Simulation summary

GeSe in Cmcm, #63
functional: vdW-DF-C09
remark: without LO-TO splitting
highest zone-center phonon: 299 cm⁻¹
measured: GeSe (gamma, hexagonal layered, P63mc): highest zone-centre phonon 269 cm⁻¹ (Raman spectroscopy)

Ba<sub>2</sub>SnMnO<sub>6</sub> in Fm-3m, #225
functional: DFT-PBEsol
remark: not the ground state; without LO-TO splitting
highest zone-center phonon: 724 cm⁻¹

AlB2-type ZrB<sub>2</sub>, +1% (10-10) biaxial strain, out-of-plane dimension fixed
functional: DFT-PBEsol
remark: without LO-TO splitting
highest zone-center phonon: 781 cm⁻¹

IrGe2 in Fm-3m
functional: DFT-HSE06
remark: without LO-TO splitting
highest zone-center phonon: 180 cm⁻¹

NaSnP in P6<sub>3</sub>mc, #186
functional: rev-vdW-DF2
remark: without LO-TO splitting
highest zone-center phonon: 310 cm⁻¹

spinel TiS<sub>2</sub>, under biaxial strain of -1.5% in the (110) plane
functional: PET-MAD-S 1.6+D3(BJ) (machine-learned potential)
remark: without LO-TO splitting
highest zone-center phonon: 409 cm⁻¹

Ta<sub>5</sub>Rh in P4/mmm, #123, under biaxial strain of -1% in the (001) plane
functional: PET-OMat-S (machine-learned potential)
remark: without LO-TO splitting
highest zone-center phonon: 181 cm⁻¹

Hf2TiCN in R3m
functional: PET-MAD-S 1.6 (machine-learned potential)
remark: without LO-TO splitting
highest zone-center phonon: 573 cm⁻¹

Cs<sub>2</sub>MoCl<sub>4</sub>Br<sub>2</sub> in I4/mmm, #139
functional: DFT-PBEsol
remark: without LO-TO splitting
highest zone-center phonon: 314 cm⁻¹

CdMgSTe in Pmm2, #25, under biaxial strain of -2.25% in the (100) plane
functional: DFT-PBEsol
remark: doubtful: it relaxed to a cell whose proportions differ from the given one's by over 8%; without LO-TO splitting
highest zone-center phonon: 343 cm⁻¹

Zr2NiSn in P21/m
functional: DFT-PBEsol
remark: without LO-TO splitting
highest zone-center phonon: 221 cm⁻¹

LuOsSi<sub>3</sub> in I4mm, #107
functional: HSEsol+SOC
remark: without LO-TO splitting
highest zone-center phonon: 459 cm⁻¹

ZrPdIn<sub>5</sub> in P4/mmm, #123
functional: DFT-PBEsol
remark: without LO-TO splitting
highest zone-center phonon: 186 cm⁻¹

W<sub>2</sub>Nb in Cmmm, #65
functional: DFT-r2SCAN
remark: without LO-TO splitting
highest zone-center phonon: 259 cm⁻¹

delta-Pd2Al3 in P-3m1
functional: HSE12s
remark: without LO-TO splitting
highest zone-center phonon: 337 cm⁻¹

TiPd<sub>3</sub>Au<sub>2</sub> in Cmmm, #65
functional: SevenNet-l3i5 (machine-learned potential)
remark: without LO-TO splitting
highest zone-center phonon: 182 cm⁻¹

Fr<sub>2</sub>Cs<sub>6</sub>Te<sub>3</sub>Se in Fmm2, #42
functional: DFT-PBEsol
remark: without LO-TO splitting
highest zone-center phonon: 86 cm⁻¹

RuPdNi2 in P4/mmm
functional: PET-OMat-S (machine-learned potential)
remark: without LO-TO splitting
highest zone-center phonon: 238 cm⁻¹

AgTaF<sub>6</sub> in P4<sub>2</sub>/mcm, #132
functional: DFT-r2SCAN
remark: without LO-TO splitting
highest zone-center phonon: 691 cm⁻¹

Ge<sub>5</sub>Sn<sub>3</sub> in R3m, #160
functional: MACE-MPA-0 (machine-learned potential)
remark: without LO-TO splitting
highest zone-center phonon: 218 cm⁻¹

A15 Ti<sub>3</sub>Pt, under biaxial strain of -1% in the (111) plane
functional: PET-OMAD-S (machine-learned potential)
remark: without LO-TO splitting
highest zone-center phonon: 314 cm⁻¹

RuCuAl in P4/nmm, #129
functional: PET-MAD-S 1.6 (machine-learned potential)
remark: without LO-TO splitting
highest zone-center phonon: 325 cm⁻¹

KIF<sub>6</sub> in R-3, #148
functional: DFT-PBEsol
remark: without LO-TO splitting
highest zone-center phonon: 559 cm⁻¹

Mn2FeSi in F-43m
functional: DFT-HSE06
remark: not the ground state; doubtful; without LO-TO splitting
highest zone-center phonon: 268 cm⁻¹

trigonal Se, [1-100] axis strained uniaxially by +0.75%
functional: HSE06+D3
remark: without LO-TO splitting
highest zone-center phonon: 266 cm⁻¹
measured: unstrained Se (trigonal, P3121): highest zone-centre phonon 237 cm⁻¹ (A1 Raman)

SrLa<sub>2</sub>S<sub>2</sub>F<sub>4</sub> in I4/mmm, #139, +1% (001) biaxial strain, out-of-plane dimension fixed
functional: PET-MAD-S 1.6 (machine-learned potential)
remark: without LO-TO splitting
highest zone-center phonon: 365 cm⁻¹

BePb2Zn2Te5 in R3m
functional: DFT-r2SCAN
remark: without LO-TO splitting
highest zone-center phonon: 406 cm⁻¹

HgPtCl<sub>6</sub> in C2/m, #12, +3% strain along [001], no Poisson relaxation
functional: HSE06+D3
remark: without LO-TO splitting
highest zone-center phonon: 343 cm⁻¹

Ti<sub>4</sub>GaGe in P-6m2, #187, using the Ti<sub>4</sub>GaSn cell parameters
functional: PET-MAD-S 1.6 (machine-learned potential)
remark: without LO-TO splitting
highest zone-center phonon: 265 cm⁻¹

Nb<sub>2</sub>Zr<sub>4</sub>B<sub>3</sub>C in C2, #5
functional: DFT-r2SCAN
remark: without LO-TO splitting
highest zone-center phonon: 619 cm⁻¹

SrCuO2 in Cmcm, at 7.5 GPa
functional: PET-MAD-S 1.6 (machine-learned potential)
remark: without LO-TO splitting
highest zone-center phonon: 618 cm⁻¹
measured: SrCuO2 (Cmcm) at ambient pressure: highest zone-centre phonon 580 cm⁻¹ (single crystal, polarized far-infrared reflectivity fit)

YIn4GaN6 in C2/m
functional: DFT-PBEsol
remark: without LO-TO splitting
highest zone-center phonon: 601 cm⁻¹